Computed values

Ga₂CS (I-42d) by OFR2 => volume 16 Å³ per atom
MnV₃Ti₂ (R-3m) by DFT (PBEsol) => density of states within about 0.2 eV of the Fermi level 1.284 states/eV per atom, shear modulus (Hill average) 50.23 GPa, Young's modulus (Hill average) 137.9 GPa, elastic constant C11 241.8 GPa, elastic constant C12 134.4 GPa, elastic constant C13 154.7 GPa
InRaO₆I (P312) by DFT (LDA) => bulk modulus 90 GPa
KSbTe₂ (R-3m) by DFT (PBEsol) => shear modulus (Hill average) 16.48 GPa, Young's modulus (Hill average) 41.61 GPa, elastic constant C11 55.04 GPa, elastic constant C12 14.48 GPa, elastic constant C13 19.62 GPa
GaZn₂Pt (P4/mmm) by HISS (remark: without LO-TO splitting) => top optical phonon 239 cm⁻¹
PTO (PbTiO₃) (Imma) by PET-MAD-S 1.6 (machine-learned potential) => volume 12 Å³ per atom [observed: PbTiO3 (P4mm): volume = 12.66 Å³/atom (90 K, diffraction)]
KAgH₂ (R3m) by DFT (LDA) => lowest optical phonon at the zone centre (negative if imaginary) -543.9 cm⁻¹, mean electronic relative permittivity 7.410, long-wavelength refractive index (mean over directions) 2.722
Ga₅In₃P₂As₆ (R3m) by PET-OMAD-S (machine-learned potential) => volume 24 Å³ per atom
AgPd₃ (R-3m) by DFT (LDA) => density of states within about 0.4 eV of the Fermi level 1.015 states/eV per atom
L12 Ru₃Nb, -2.4% biaxial strain in the (111) plane, other dimensions held by PET-OMat-S (machine-learned potential) => energy relative to the unstrained cell 35.54 meV/atom, mean in-plane stress, positive in tension -17.14 GPa
Bi₄P₂S₃ (P-3m1) by DFT (LDA) => elastic constant C33 67.44 GPa, elastic constant C44 45.49 GPa, Poisson's ratio (Hill average) 0.215
Mo₆Ta (R-3m) by hybrid DFT (HSE06) => calculated band gap 0.0 eV
BaPt3Ga4 (P4/mmm) by PET-OMAD-S (machine-learned potential) => volume 19 Å³ per atom
In₅P₃AsSb (Cm) by PBE0-1/3 => calculated smallest direct gap 1.608 eV
AlInSb₂ (P-4m2) by DD-RSH-CAM => calculated smallest direct gap 1.084 eV
Ga3AlSb3As (Pm) by DFT (r2SCAN) => mean distance from As to its 4 nearest neighbours 2.515 Å, mean distance from Sb to its 4 nearest neighbours 2.647 Å